First-principles data

AlTaO<sub>4</sub> (C2/m, No. 12) / PET-OMAD-S (machine-learned potential) / mean atomic volume 11.8 Å3/atom; vs lab value: volume 11.73 Å³/atom (diffraction)